Simulation summary

Q: What does PBE give for TiCrS<sub>3</sub> [R3c, no. 161]?
A: The ΔE<sub>f</sub> is -1.03 eV/atom.

Q: What does rev-vdW-DF2 give for WNbSe2Te2 [P3m1]?
A: The volumetric mass density is 8.071 g/cm^3, the average nearest-neighbor distance is 2.644 Å, the lattice parameter a is 3.485 Å, the c-axis lattice parameter is 26.98 Å and the mean Nb-site bond distance (CN = 6) is 2.696 Å.

Q: What does LDA give for Pd<sub>2</sub>Si [Fm-3m, no. 225] (biaxially strained by +1.5% in the (001) plane)?
A: The average DOS within approximately ±0.2 eV of the Fermi level is 0.461 states/eV per atom and the mean Fermi speed is 6.753 10⁵ m/s.

Task: estimate the PBEsol result for In2GeSiO7 [Cm].
Answer: calculated bandgap 2.46 eV

Task: estimate the MACE-MPA-0 (machine-learned potential) result for In<sub>3</sub>P<sub>2</sub>Sb [Imm2, no. 44].
Answer: lowest zone-center optical phonon frequency (negative if imaginary) 52.99 cm⁻¹

Task: estimate the GW (G0W0 from PBE) result for WZ AlAs.
Answer: calculated bandgap 2.40 eV
As measured, AlAs (F-43m) has a band gap of 2.16 eV.

Q: What does r2SCAN give for rock-salt BaSe [Fm-3m, no. 225] (at 0.5 gigapascals)?
A: The effective mass of electrons is 0.40 m₀.

Task: estimate the rigid-ion Morse (force field) result for ZrTiO4 [Cmmm] (-2% biaxial strain in the (001) plane).
Answer: average volume per atom 11.3 Å^3/atom

Q: What does vdW-DF-C09 give for W2Mo2Se7Te [P3m1]?
A: The calculated bandgap is 0.61 eV.

Task: estimate the PBEsol result for Cd<sub>3</sub>SeTe<sub>2</sub> [Cm, no. 8] (uniaxial [001] strain of +1%).
Answer: lattice parameter a 14.88 Å, lattice constant b 4.487 Å, c-axis lattice parameter 12.80 Å, volumetric mass density 5.777 g/cm^3, average nearest-neighbor distance 2.726 Å and minimum distance from Se to its nearest neighbors 2.644 Å

Task: estimate the vdW-DF-cx result for ZnGeO2 [P4/nmm].
Answer: average DOS within approximately ±0.2 eV of the Fermi level 0.144 states/eV per atom

Q: What does LAK give for AuIn<sub>2</sub> [P-3m1, no. 164] (remark: doubtful: it includes the strain energy of another functional's geometry)?
A: The ΔE<sub>f</sub> is -0.10 eV/atom.
Measurements on AuIn2 (Fm-3m) find a formation enthalpy of -18 kcal/mol (298.15 K).

Task: estimate the PET-OMat-S (machine-learned potential) result for Pd<sub>5</sub>IrGeSi<sub>2</sub> [Amm2, no. 38].
Answer: G<sub>VRH</sub> 47.02 GPa, modulus of elasticity (Hill average) 129.0 GPa, Voigt-Reuss-Hill Poisson ratio ν<sub>VRH</sub> 0.372, longitudinal wave velocity of the polycrystalline aggregate 4.666 km s⁻¹, transverse elastic wave velocity in the polycrystal 2.107 km s⁻¹ and Debye characteristic temperature from elastic data 287.7 K

Task: estimate the PBEsol result for RuNiGe<sub>2</sub> [P2<sub>1</sub>, no. 4] (-2.4% (010) biaxial strain, out-of-plane dimension fixed).
Answer: elastic strain energy 23.01 meV/atom and mean in-plane stress σ<sub>∥</sub> (positive = tensile) -11.91 GPa

Q: What does PBEsol give for HfTi<sub>3</sub> [Imm2, no. 44] (uniaxial [100] strain of -1.2%)?
A: The longest Ti bond length in the first coordination shell is 3.009 Å and the mean transverse strain ε<sub>trans</sub> is 0.394 %.

Q: What does r2SCAN give for Na3PO4 [I-42m] (remark: without LO-TO splitting)?
A: The maximum zone-center phonon frequency (no LO-TO splitting) is 1003 cm⁻¹.